Calculations on hcp copper (10-10) (13.1 Å film) with LDA yield a calculated band gap of 0.00 eV. In the lab, bulk Cu (Fm-3m) shows a band gap of 0 eV (a metal, no gap).

With PBEsol, we obtain for a substitutional As impurity at the Ge site ($\mathrm{As_{Ge}}$) (site 1 of 7) in ordered Ge$_{0.7}$Si$_{0.3}$ [Cm, #8] (1 in 21) a substitution energy of 0.55 eV.

With PBE, we obtain for NbOSe [P63mc] (remark: doubtful: it includes the strain energy of another functional's geometry) a formation energy of -1.43 eV/atom.

Calculations on a (100) film of BiAs (about 11 Å thick) with PBEsol yield a work function of 4.30 eV.

With PBE, we obtain for a neutral Li vacancy ($\mathrm{V_{Li}}$) (13-fold site) in Li$_2$Si [R-3m, #166] (24-atom cell) a density of states within about 0.4 eV of the Fermi level of 0.183 states/eV per atom.

Calculations on a substitutional Sb impurity at the Mg site ($\mathrm{Sb_{Mg}}$) in perovskite potassium magnesium fluoride (1 in 7) with MACE-MPA-0 (machine-learned potential) yield a substitution energy of 6.30 eV.

Calculations on ordered AlP$_{0.5}$As$_{0.5}$ (11-20) [R3m, #160] (7.9 Å film) with PBE yield an ionization energy of 5.55 eV.

With HSE06, we obtain for rocksalt rubidium chloride (001) [Fm-3m, #225] (13.1 Å film) an electron affinity of 0.94 eV. Experiment gives RbCl (Fm-3m) an electron affinity of 0.5 eV (film, photoelectric yield with synchrotron radiation).

With PBEsol, we obtain for a substitutional Cd impurity at the Ga site ($\mathrm{Cd_{Ga}}$) (site 2 of 3) in ordered PtAl$_{0.25}$Ga$_{1.75}$ [P-43m, #215] (1 in 28) (remark: doubtful) a density of states within about 0.4 eV of the Fermi level of 0.345 states/eV per atom.

Calculations on Ag4SO [P-43m] with LDA yield a highest zone-centre vibration of the computed cell of 554.5 cm⁻¹.

With PBEsol, we obtain for a neutral Ti vacancy in TiSiC2 [R3m] (28-atom cell) a net spin moment of the cell of 2 μB and a largest spin moment on one atom of 0.223 μB.

With HSE06@PBE, we obtain for the (0001) surface of beta-Ge3N4 [P63/m] (7.8 Å film) an electron affinity of 4.93 eV.